With PET-OMat-S (machine-learned potential), we obtain for ZnPb₂SnSe₂S₂ (#11) a Debye temperature derived from elastic moduli of 150.1 K.
With DFT-HSE06, we obtain for Sb substituting for P in K2P2O5F2 (C2/c) (1 in 8) a lattice constant a of 13.02 Å, a unit-cell edge length b of 7.964 Å, a unit cell dimension c of 7.328 Å, an average nearest-neighbor distance at the 4-coordinate dopant site of 1.864 Å and a relative change in volume per atom of 3.185 %.
With DFT-r2SCAN, we obtain for Li substituting for Zn (Li_Zn) (site 1 of 2) in Mg₃CdZn₂Te₆ (#8) (16.7% Li-doped) a lattice constant a of 19.70 Å, a unit-cell edge length b of 4.482 Å, a unit cell dimension c of 9.026 Å, an average nearest-neighbor distance at the 4-coordinate dopant site of 2.760 Å and a relative change in volume per atom of 0.255 %.
With RS-DDH, we obtain for MgCd2ZnS4 (I-4) a computed largest gap near EF of 3.096 eV and a computed ε(lowest unoccupied) − ε(highest occupied) of 3.096 eV.
Calculations on SrBeAsH(11-20) surface (#156) (7.9 Å thick) with SevenNet-0 (machine-learned potential) yield a surface energy σ of 0.5 J/m^2.
With rVV10, we obtain for a neutral Pb-on-Hg antisite defect (Pb_Hg) in Pb₂HgS₂I₂ (#12) (supercell size: 35 atoms, reference: pure elements) a ΔEf of -0.2 eV.
In experiments on GaP (P63mc), the band gap is 2.19 eV (nanostructure, film, 10 K, photoluminescence excitation). With RS-DDH, we obtain for Co substituting for Ga (Co_Ga) in wurtzite GaP (1/18 substitution) (remark: doubtful) a computed largest gap near EF of 0.723 eV.
Calculations on a neutral vacant Y site (Va_Y) (site 1 of 2) in LaY₃As₄ (#65) (48 atoms/cell) with DFT-r2SCAN yield a density of electronic states g(E) within roughly 0.4 eV on either side of the Fermi level of 0.205 states/eV per atom.
Calculations on La₂Zn₃Ga₂ (#12) with DFT-r2SCAN yield a lattice constant a of 10.83 Å, a unit-cell edge length b of 4.471 Å, a unit cell dimension c of 6.692 Å, a theoretical density of 6.763 g/cm³, an avg. NN distance rNN of 2.742 Å and a lattice angle β of the conventional cell of 111.7 degrees.
With SevenNet-0 (machine-learned potential), we obtain for Zr₄HfWPd₂Si₈ (#8) (remark: doubtful: it relaxed to a cell whose proportions differ from the given one's by over 8%) a bulk elastic modulus of 146 GPa.
With DFT-r2SCAN, we obtain for TaNb2Ru5 (Pbam) a volume of 15 A^3/atom.
Calculations on ordered Ba₀.₅Sr₁.₅Sb₂O₇ (#38) with MACE-MPA-0 (machine-learned potential) yield a volume of 15 A^3/atom.